pre-perovskite PbTiO₃, +1.5% biaxial strain in the (001) plane
functional: PET-MAD-S 1.6 (machine-learned potential)
energy relative to the unstrained cell: 1.839 meV/atom
mean in-plane stress, positive in tension: 1.293 GPa

elpasolite Rb₂NaYF₆ [No. 225]
functional: PBE
computed band gap: 6.49 eV

Mg₃CoAl₉Si₅ (magnesium cobalt aluminum silicide) [No. 189]
functional: PBE
lattice constant a: 6.626 Å
lattice constant c: 7.842 Å

PtPdNi₂Ge₄ (platinum palladium nickel germanide) [No. 6], +2.25% biaxial strain in the (001) plane
functional: BLYP
density of states within about 0.2 eV of the Fermi level: 0.289 states/eV per atom

luzonite Al₀.₂₅Ga₀.₇₅As
functional: GFN1-xTB (tight binding)
volume: 23.4 Å³/atom

Na5InS4 [P21/m], +0.75% biaxial strain in the (010) plane
functional: PBEsol
volume: 23.1 Å³/atom

SiGe₂C [No. 115], +1.5% uniaxial strain along [100]
functional: revPBE
density of states within about 0.2 eV of the Fermi level: 0.066 states/eV per atom

Sr₄Fe₉O₁₇ (strontium iron oxide) [No. 5]
functional: r2SCAN
largest spin moment on one atom: 4.070 μB

orthorhombic tridymite (SiO₂) [No. 20]
functional: PBE
volume: 15.7 Å³/atom
observed: volume = 15.08 Å³/atom (diffraction)

14H-SiC, -3% biaxial strain in the (10-10) plane
functional: Vashishta (force field)
energy relative to the unstrained cell: 26.41 meV/atom
mean in-plane stress, positive in tension: -14.12 GPa

PdCl₂ (palladium chloride) [No. 12], on the lattice of CuCl2
functional: rev-vdW-DF2
remark: without LO-TO splitting
top optical phonon: 331 cm-1

Ga₃Al₃As₅Sb [No. 8], +1% biaxial strain in the (001) plane
functional: r2SCAN
volume: 24.2 Å³/atom

AgBa₃N (silver barium nitride) [No. 194]
functional: optB88-vdW
volume: 33.1 Å³/atom

ordered Si₀.₅Ge₀.₅ [No. 164], on the lattice of SiSn
functional: PET-MAD-S 1.6 (machine-learned potential)
lowest optical phonon at the zone centre (negative if imaginary): 104.7 cm⁻¹

ordered Hf₀.₅Ti₀.₅O₂ [No. 31], +1.5% biaxial strain in the (001) plane
functional: PBEsol
lattice constant a: 3.941 Å
lattice constant b: 6.301 Å
lattice constant c: 9.004 Å
density: 4.313 g/cm³
mean distance to the nearest neighbour: 1.886 Å
shortest distance from Ti to its first shell of neighbours: 1.791 Å
observed: unstrained Hf0.5Ti0.5O2 (Pbcn): density = 7.21 g/cm³

AsSbCl3I3 [P3]
functional: RPBE+D3
remark: doubtful
hole mass (harmonic mean over directions): 1.996 m_e